Compound; Space group; System; measured; Theory; Remark; Result
BiInGa2O6; R3, no. 146; -; -; PBE; -; computed smallest direct gap 2.487 eV
ordered Ba0.5Ca0.5HfO3; Fm-3m, no. 225; in the BaCaTi2O6 lattice; -; r2SCAN; -; effective mass of electrons 0.45 m_e
Ga2AlN3; P3m1, no. 156; -; Ga2AlN3 (alloy, P63mc): band gap = 4.09 eV (film, photoluminescence peak); revPBE; -; computed band gap 1.96 eV
NbWAs2P2; Cm, no. 8; -; -; r2SCAN; -; average volume per atom 16.6 Å^3/atom
InLi3O2; R-3m, no. 166; pressure: 7.5 GPa; -; HSE03; -; computed smallest direct gap 1.609 eV
FeAlF5; Immm, no. 71; +0.75% [010] uniaxial strain; unstrained FeAlF5 (Immm): volume = 11.71 Å³/atom (diffraction); vdW-DF2; -; average volume per atom 12.8 Å^3/atom
RuRh; C2/m; -0.8% biaxial strain in the (100) plane; -; PBE; -; "near-Fermi-level density of states (DOS, window half-width ≈ 0.2 eV) 1.160 states/eV per atom; average Fermi velocity 5.070 10⁵ m/s; energy relative to the unstrained structure 3.967 meV atom⁻¹; average in-plane stress (tensile positive) -5.508 GPa"
La2RuCuSb4; P-4m2, no. 115; -; -; PET-OMat-S (machine-learned potential); without LO-TO splitting; highest-frequency Γ mode without LO–TO splitting 193 cm-1
stishovite (SiO2); P4_2/mnm, no. 136; +1.2% [110] uniaxial strain; unstrained SiO2 (P42/mnm): optical gap = 8.75 eV (single crystal, 290 K, optical absorption threshold); HSE06@PBE; -; computed band gap 7.05 eV
TiTe2; -; sheet; -; r2SCAN; -; near-Fermi-level density of states (DOS, window half-width ≈ 0.2 eV) 0.376 states/eV per atom
θ-Al2O3; C2/m, no. 12; uniaxially strained by +1% along [010], zero transverse strain; -; PBE; -; "mean NN distance 1.807 Å; shortest Al nearest-neighbour distance 1.773 Å; longest Al–X distance (X = first-shell neighbor) 2.037 Å"
ZrMoSeSTe2; P3m1, no. 156; -; -; rev-vdW-DF2; -; computed band gap 0.00 eV
In2GaAs3; Imm2; +2% biaxial strain in the (001) plane, other dimensions held; -; SevenNet-l3i5 (machine-learned potential); -; frequency of the lowest Γ-point optical mode (negative values denote imaginary frequencies) 59.14 cm-1
SnSiO4; P-3m1; -; -; r2SCAN; doubtful: it includes the strain energy of another functional's geometry; formation enthalpy -2.04 eV atom⁻¹
TiReS4; -; sheet; -; r2SCAN; -; E_vac − EF 5.94 eV
VWS3Se; P3m1, no. 156; -; -; PBE+D3(BJ); -; "near-Fermi-level density of states (DOS, window half-width ≈ 0.2 eV) 0.353 states/eV per atom; spin polarization near EF -43.65 %; largest local spin magnetic moment μ_spin 0.696 μB; direction-averaged Drude plasma frequency 1.649 eV; ab-plane unscreened plasma frequency 1.855 eV; Drude plasma energy ħω_p along the c axis 1.129 eV"
La2Y2N3F3; Pm, no. 6; +1.6% [001] uniaxial strain; -; HSE06@PBE; -; computed band gap 3.02 eV
Y3Sc2Al3N8; Cm, no. 8; -; -; PET-OMat-S (machine-learned potential); -; average volume per atom 12.5 Å^3/atom
CdI2-type FeBr2; -; uniaxially strained by +2% along [11-20], zero transverse strain; unstrained FeBr2 (P-3m1): saturation moment per atom = 1.416 μB (in a saturating field, 4.2 K, magnetization above the metamagnetic transition at 3.15 T); rev-vdW-DF2; -; magnetization M 1.33 μB per atom
C14 YOs2; -; -3% equibiaxial strain in (0001); unstrained YOs2 (MgZn2 type (C14), P63/mmc): a = 5.307, c = 8.786 Å; r2SCAN; -; "cell length a 5.109 Å; c-axis length 9.201 Å; density 14.99 g/cc; mean NN distance 2.713 Å; shortest Os nearest-neighbour distance 2.501 Å; longest Os–X distance (X = first-shell neighbor) 2.749 Å"
In3V3N8; P-6, no. 174; -0.8% equibiaxial strain in (0001); -; PBE; -; ε⊥ (normal to the (0001) plane) 0.491 %
Cd4Zn3S7; Imm2; -; -; PBE; -; "density 4.411 g/cc; mean NN distance 2.441 Å; cell length a 4.029 Å; unit-cell edge length b 28.61 Å; c-axis length 5.685 Å; ⟨d⟩ from the S site to its 4 NNs 2.481 Å"
ordered GaP0.25As0.5Sb0.25; Pm, no. 6; -; -; PET-OMat-S (machine-learned potential); -; formation enthalpy -0.27 eV atom⁻¹
NaBr2F; P4/mmm; -; -; PBEsol; doubtful; static dielectric constant ε0 19.2
SrMn4As6; P-1, no. 2; -; -; PBE; -; "cell length a 6.214 Å; unit-cell edge length b 6.223 Å; c-axis length 10.92 Å"
MgNi2In; Fm-3m, no. 225; in the MgAg2In lattice; -; WC; -; "near-Fermi-level density of states (DOS, window half-width ≈ 0.2 eV) 0.776 states/eV per atom; average Fermi velocity 4.795 10⁵ m/s; largest local spin magnetic moment μ_spin 0.000 μB"
SnCdSe2; R-3m, no. 166; -; -; PBEsol; doubtful; c-axis length 19.76 Å
LuBiGa2O6; P-3m1, no. 164; -; -; PBEsol; -; average volume per atom 12.5 Å^3/atom
wurtzite GaSb; P63mc; at 2 GPa; -; PET-MAD-S 1.6 (machine-learned potential); -; average volume per atom 27.9 Å^3/atom
AlBP2; C2/m, no. 12; -; -; rev-vdW-DF2; -; near-Fermi-level density of states (DOS, window half-width ≈ 0.4 eV) 0.086 states/eV per atom
ZrPtS2Se2; -; two-dimensional structure, +0.75% in-plane uniaxial strain perpendicular to the shortest lattice vector; -; PBE; doubtful; electron affinity χ 4.78 eV
hexagonal FeGe; -; opposite spins on successive (0001) layers; FeGe (hexagonal, P6/mmm): ordered moment = 1.67 μB (for Fe, 4.2 K); PBE; -; "near-Fermi-level density of states (DOS, window half-width ≈ 0.4 eV) 0.749 states/eV per atom; largest local spin magnetic moment μ_spin 1.395 μB"